{"formula": "NiAs-type PtSn", "experimental value": "formation enthalpy = -0.6071 eV/atom (298 K, direct calorimetry)", "xc": "PET-OMATPES (a learned potential that was trained on r2SCAN), at its own relaxed structure and not DFT's", "formation energy [eV atom⁻¹]": -0.60}
{"formula": "SmAlO3", "sg": "Pnma", "xc": "HSE", "remark": "of the electrons alone, at long wavelengths", "optical index n": 1.98, "linear birefringence": 0.0323}
{"formula": "orthorhombic BaDy2CuO5", "sg": "Pnma, No. 62", "experimental value": "volume = 13.73 Å³/atom (diffraction)", "xc": "HSE", "V/N [Å3/atom]": 13.6}
{"formula": "rock-salt YN", "sg": "Fm-3m, No. 225", "experimental value": "volume = 14.50 Å³/atom (diffraction)", "xc": "GGA-PBEsol", "V/N [Å3/atom]": 14.3}
{"formula": "Ba2ZnWO6", "sg": "Fm-3m", "case": "on the r2SCAN structure", "xc": "r2SCAN with independent particles and HSE06's gap, at long wavelengths", "optical index n": 2.13, "linear birefringence": 0.000}
{"formula": "calcite-type CdCO3", "experimental value": "volume = 11.39 Å³/atom (diffraction)", "xc": "LAK", "V/N [Å3/atom]": 11.8}
{"formula": "hexagonal GdAgGe", "sg": "P-62m, No. 189", "xc": "vdW-DF2", "magnetic moment [Bohr magnetons per atom]": 2.33}
{"formula": "RbTiO(PO4)", "sg": "Pna21", "experimental value": "optical gap = 3.44 eV (along a, polarized transmission)", "xc": "optB88-vdW", "calculated minimum direct energy gap [eV]": 3.10}
{"formula": "orthorhombic K3Cu3Th2S7", "sg": "Cmcm, No. 63", "case": "based on the r2SCAN crystal structure", "experimental value": "optical gap = 2.49 eV (at an unstated temperature, by optical spectroscopy)", "xc": "HSE", "calculated band gap Eg [eV]": 2.32}
{"formula": "α-ThC2", "sg": "C2/c", "experimental value": "a = 6.691, b = 4.231, c = 6.744 Å (monoclinic C2/c, powder, on the paper's own axes)", "xc": "rVV10", "unit cell dimension a [Å]": 6.813, "lattice parameter b [Å]": 4.282, "lattice parameter c [Å]": 6.806, "lattice parameter β [°]": 103.43}
{"formula": "orthorhombic BaMnF4", "sg": "Cmc21, No. 36", "xc": "r2SCAN+rVV10", "bulk modulus [GPa]": 58}
{"formula": "H4B2O4", "sg": "P21/c", "xc": "LAK", "unit cell dimension a [Å]": 7.319, "lattice parameter b [Å]": 7.677, "lattice parameter c [Å]": 6.783, "lattice parameter β [°]": 113.84}
{"formula": "monoclinic CuHg(SeO3)2", "sg": "P21/c, No. 14", "xc": "revPBE+D3", "spin magnetic moment of Cu [μB]": 0.60}
{"formula": "monoclinic OsGe2", "sg": "C2/m, No. 12", "xc": "BEEF-vdW", "formation energy [eV atom⁻¹]": -0.02}
{"formula": "tetragonal Nb5Si3", "sg": "I4/mcm, No. 140", "experimental value": "a = 10.04, c = 5.081 Å (β, W5Si3 type)", "xc": "GGA-PBEsol", "unit cell dimension a [Å]": 6.548, "lattice parameter c [Å]": 11.807}
{"formula": "monoclinic Hg3Se2Br2", "sg": "C2/m, No. 12", "experimental value": "a = 17.529, b = 9.408, c = 9.775 Å (on the paper's own axes)", "xc": "revTPSS", "unit cell dimension a [Å]": 17.757, "lattice parameter b [Å]": 9.553, "lattice parameter c [Å]": 9.967, "lattice parameter β [°]": 90.78}
{"formula": "Ag2GeS3", "sg": "Cmc21", "experimental value": "formation enthalpy = -198 kJ/mol (298 K, EMF)", "xc": "r2SCAN0", "formation energy [eV atom⁻¹]": -0.37}
{"formula": "orthorhombic EuF3", "sg": "Pnma, No. 62", "xc": "HSEsol", "calculated minimum direct energy gap [eV]": 5.06}
{"formula": "rock-salt CsF", "experimental value": "volume = 27.11 Å³/atom (diffraction)", "xc": "vdW-DF2", "V/N [Å3/atom]": 28.8}
{"formula": "orthorhombic Ba4B11O20F", "sg": "Cmc21, No. 36", "experimental value": "a = 18.811, b = 10.715, c = 8.603 Å (296 K, diffraction, on the paper's own axes)", "xc": "vdW-DF3-opt2", "unit cell dimension a [Å]": 18.857, "lattice parameter b [Å]": 10.668, "lattice parameter c [Å]": 8.613}
{"formula": "chalcopyrite MnGeAs2", "xc": "vdW-DF3-opt2", "remark": "in its own antiferromagnetic order", "magnetic moment [Bohr magnetons per atom]": 0.00}
{"formula": "green phase BaTm2CuO5", "xc": "r²SCAN", "remark": "4f levels left out", "calculated minimum direct energy gap [eV]": 1.59}
{"formula": "CaB3O3(OH)5·4H2O", "sg": "P21/c", "xc": "RPBE", "remark": "it relaxed far from the starting structure", "unit cell dimension a [Å]": 8.609, "lattice parameter b [Å]": 12.845, "lattice parameter c [Å]": 11.031, "lattice parameter β [°]": 112.59}
{"formula": "orthorhombic SrIn2O4", "sg": "Pnma, No. 62", "experimental value": "band gap = 3.67 eV (orthorhombic, powder, diffuse reflectance)", "xc": "HSE", "calculated minimum direct energy gap [eV]": 3.57}
{"formula": "arcanite (K2SO4)", "xc": "PBE0", "bulk modulus [GPa]": 29}
{"formula": "monoclinic Cs2SnP2Se6", "sg": "P21/c, No. 14", "xc": "r2SCAN0", "formation energy [eV atom⁻¹]": -0.76}
{"formula": "B2 HfCo", "experimental value": "a = 3.164 Å (diffraction)", "xc": "vdW-DF3-opt2", "unit cell dimension a [Å]": 3.121}
{"formula": "crocoite (PbCrO4)", "experimental value": "b = 7.438 Å (single crystal, single-crystal X-ray diffraction, on the paper's own axes)", "xc": "r²SCAN", "unit cell dimension a [Å]": 6.807, "lattice parameter b [Å]": 7.439, "lattice parameter c [Å]": 8.744, "lattice parameter β [°]": 127.17}
{"formula": "Na2Te", "sg": "Fm-3m", "xc": "HSE", "calculated minimum direct energy gap [eV]": 2.84}
{"formula": "Heusler LiPd2Ge", "experimental value": "a = 6.01 Å (Heusler (L2_1A type), X-ray diffraction)", "xc": "RPBE", "unit cell dimension a [Å]": 6.138}
{"formula": "zinc-blende InAs", "sg": "F-43m, No. 216", "experimental value": "highest zone-centre phonon = 214.8 cm⁻¹", "xc": "vdW-DF2", "remark": "without LO-TO splitting", "highest optical phonon frequency at Γ [cm^-1]": 181}
{"formula": "vulcanite CuTe", "experimental value": "volume = 22.45 Å³/atom (diffraction)", "xc": "rev-vdW-DF2", "V/N [Å3/atom]": 22.7}